Formula	Space group	System	Theory	Remark	Result	measured
Ge3Si5	Cm	-	PBE0@PBE	-	calculated E_g 1.6 eV	-
Sr2FeO3Cl	P4/nmm	spins ferromagnetic	GGA-PBE	-	largest local spin magnetic moment μ_spin 3.725 Bohr magnetons	Sr2FeO3Cl (P4/nmm): ordered moment 3.93 μB (for Fe, at 4 K, by neutron diffraction, on a powder)
LiCu4PSb2	P4/mmm	-	PET-MAD-S 1.6 (machine-learned potential)	-	E_f 0.0 eV atom⁻¹	-
WMo2	Fmmm	-	PET-OMat-S (machine-learned potential)	-	E_f 0.0 eV atom⁻¹	-
Ga4PSb3	Cm	-	GGA-PBE	doubtful	density of states within about 0.2 eV of the Fermi energy 0.033 states/eV per atom	-
hexagonal close-packed Ir	-	-	PBE+SOC	doubtful	mean carrier speed at the Fermi energy 4.714 10⁵ m/s	-
BaSrGa4	Pmmm	-	MACE-MPA-0 (machine-learned potential)	-	wavenumber of the lowest-lying optical phonon at the Brillouin zone centre (negative if imaginary) 65.93 cm⁻¹	-
LaZr3Si4	Pm	-	r²SCAN	-	E_f -0.8 eV atom⁻¹	-
Fe5Ga3Al2	C2/m	-	MACE-MPA-0 (machine-learned potential)	-	cell volume per atom 13 Å3/atom	-
Hf2Ti2AlN3	P6_3/mmc	-	revTPSS	-	density of states within about 0.4 eV of the Fermi energy 0.273 states/eV per atom	-
Ge3Si	P-6m2	-1% uniaxial strain along [0001]	Tersoff (force field)	-	wavenumber of the lowest-lying optical phonon at the Brillouin zone centre (negative if imaginary) 75.41 cm⁻¹	-
Cs2ClBr	Fm-3m	-	GGA-PBEsol	-	cell volume per atom 36 Å3/atom	-